Compound & Space group & Case & experimental value & Theory & Remark & Result \\
\hline
K1 N2 Ta1 & No. 227 & - & - & PET-MAD-S 1.6+D3(BJ) (machine-learned potential) & - & aggregate compressional wave velocity V_P 5.384 km/s; transverse elastic wave velocity in the polycrystal 2.346 km/s; elastic Debye temperature θ_D 283.6 K \\
Ag9 Cu1 & No. 12 & uniaxial [001] strain of +2%, laterally clamped & - & PET-OMat-S (machine-learned potential) & - & strain-induced change in total energy 2.441 meV per atom; axial stress under uniaxial loading (tensile positive) 2.149 GPa \\
C18H12Br4 & P-1 & +2.4% biaxial strain in the (001) plane, other dimensions held & - & M06-HF & - & computed energy band gap 6.78 eV \\
Br4 C6 O6 Ru2 & No. 12 & external pressure of 4 GPa & - & PBE0 & - & computed energy band gap 4.15 eV \\
ordered Mg₀.₂Zn₀.₈S₀.₂Se₀.₈ & No. 160 & - & - & GGA-PBEsol & - & formation energy from the elements -0.78 eV/atom \\
FeAu2Ag6 & C2/m & - & - & MACE-MPA-0 (machine-learned potential) & - & Voigt–Reuss–Hill shear modulus 25.37 GPa; Young's modulus E in the Hill approximation 69.67 GPa; Poisson's ratio (Voigt–Reuss–Hill average) 0.373; aggregate compressional wave velocity V_P 3.287 km/s; transverse elastic wave velocity in the polycrystal 1.479 km/s; elastic Debye temperature θ_D 191.4 K \\
C2 P1 Se1 Ti4 & No. 187 & - & - & r²SCAN & - & density of electronic states g(E) within roughly 0.2 eV on either side of the Fermi level 0.395 states/eV per atom; Voigt–Reuss–Hill shear modulus 134.9 GPa; Young's modulus E in the Hill approximation 325.1 GPa; elastic constant C11 332.2 GPa; elastic constant C12 93.27 GPa; elastic constant C13 109.7 GPa \\
Br6 Rb2 W1 & No. 225 & - & formation enthalpy -1106 kJ/mol (single crystal, 298 K) & HSE06 & - & formation energy from the elements -1.10 eV/atom \\
Sb₂O₃ (antimony(III) oxide) & No. 12 & - & Sb2O3 (phase not stated): refractive index 2.087 (at 589 nm, 3-coordinate polymorph) & r2SCAN+D3(BJ) & - & threshold energy for strong absorption (10 per micrometer) 2.754 eV; 589 nm reflectivity 23.39 %; n at 589 nm 2.873; extinction coefficient k at 589 nm 0.012; n at 193 nm 1.946; extinction coefficient k at 193 nm 1.387 \\
ordered Mg₀.₂Hg₀.₈S₀.₄Se₀.₆ & No. 160 & under biaxial strain of -2.25% in the (0001) plane & - & r²SCAN & - & strain-induced change in total energy 7.586 meV per atom; mean in-plane stress (negative in compression) -1.927 GPa \\
Al1 B2 P3 & No. 186 & - & - & GGA-PBEsol & - & mean atomic volume 14.2 Å^3/atom \\
Hf1 O8 Sn3 & No. 65 & under biaxial strain of -0.75% in the (100) plane & - & PBE0@PBE & - & computed energy band gap 4.52 eV \\
Cu1 F4 Sr1 & No. 88 & - & - & GGA-PBEsol & - & net spin moment 0.17 μB per atom \\
ordered In₀.₄Ga₀.₆P & No. 44 & under biaxial strain of -1.6% in the (100) plane & - & GGA-PBEsol & - & mean atomic volume 21.6 Å^3/atom \\
Bi1 Ca2 Nb1 O6 & No. 12 & - & - & r²SCAN & - & harmonic average of the effective mass of holes over crystal directions 0.535 m₀ \\
Cr1 Mo2 N1 Ni1 & No. 123 & - & - & AM05+SOC & - & computed energy band gap 0.00 eV \\
Fe6 Si1 Zn1 & No. 166 & - & - & GGA-PBEsol & - & net spin moment 1.43 μB per atom \\
ZnSe (zinc selenide) & No. 194 & - & ZnSe (F-43m): band gap 2.67 eV (300 K, direct) & HSE06 & - & computed min. direct gap 1.055 eV \\
Pt3 Se10 Sn1 Zr1 & No. 156 & under biaxial strain of -0.8% in the (0001) plane & - & vdW-DF3-opt1 & - & density of electronic states g(E) within roughly 0.4 eV on either side of the Fermi level 0.181 states/eV per atom \\
Al6 Ni5 & No. 71 & (001) in-plane biaxial strain of +2%, no out-of-plane cell relaxation & - & r²SCAN & - & ⟨d_NN⟩ 2.472 Å; d_min(Ni–first shell) 2.453 Å; distance from nickel to the furthest atom in its first coordination sphere 2.939 Å \\
Hf2 In1 Te4 & No. 10 & - & - & r²SCAN & - & cell length a 6.936 Å; unit-cell edge length b 3.995 Å; c 8.559 Å; crystal density 6.878 g/cm³; ⟨d_NN⟩ 2.963 Å; lattice angle β of the conventional cell 91.21 deg \\
RbPrS2 & R-3m & +1.5% biaxial strain in the (0001) plane & - & GGA-PBEsol & - & density of electronic states g(E) within roughly 0.2 eV on either side of the Fermi level 2.163 states/eV per atom; mean Fermi velocity ⟨v_F⟩ 0.399 10⁵ m/s; spin polarization near the Fermi level 100 %; largest local magnetic moment (spin contribution) 1.914 μB \\
Cr3 Cu2 Nb1 S8 & No. 166 & - & - & SevenNet-0 (machine-learned potential) & - & formation energy from the elements -0.71 eV/atom \\
orthorhombic perovskite MgTiO3 & Pnma & - & MgTiO3 (R-3): Debye temperature 687 K (from elastic constants, from the density and sound velocities measured by Liebermann) & GGA-PBEsol & - & elastic Debye temperature θ_D 809.6 K \\
ZrAgZn2 & Fm-3m & - & - & rSCAN & - & mean atomic volume 16.6 Å^3/atom \\
Bi₂Te₃ (bismuth telluride) & No. 43 & - & Bi2Te3 (R-3m): smallest direct gap 0.18 eV & HSE12 & - & computed min. direct gap 0.892 eV \\
Hf2 S4 Se2 Sn1 & No. 156 & under biaxial strain of +1.5% in the (0001) plane & - & rev-vdW-DF2 & - & median optical transition energy E_med 4.006 eV; strain-induced change in total energy 4.610 meV per atom; mean in-plane stress (negative in compression) 2.138 GPa \\
IrO₂ (iridium oxide) & No. 136 & [110], [001] shear strain component = +6.75% & - & HISS & - & density of electronic states g(E) within roughly 0.2 eV on either side of the Fermi level 0.249 states/eV per atom; strain-induced change in total energy 16.14 meV per atom; σ_shear 6.596 GPa \\
Al3 Co4 Ni1 & No. 99 & - & - & PET-OMat-S (machine-learned potential) & - & lowest zone-center optical phonon frequency (negative if imaginary) 118.6 cm-1 \\
ordered CuGa₀.₅Al₀.₅O₂ & No. 164 & (0001) in-plane biaxial strain of +1.6%, no out-of-plane cell relaxation & unstrained CuGa0.5Al0.5O2 (alloy, R-3m): band gap 2.84 eV (optical absorption) & optB88-vdW & - & computed energy band gap 1.24 eV \\
Al8 Cu4 U1 & No. 139 & - & - & HSE06 & doubtful: it includes the strain energy of another functional's geometry & formation energy from the elements -0.30 eV/atom \\
ordered Zn₀.₂₅Hg₀.₇₅S₀.₂₅Te₀.₇₅ & No. 25 & - & - & SOGGA & doubtful: it includes the strain energy of another functional's geometry & formation energy from the elements -0.18 eV/atom \\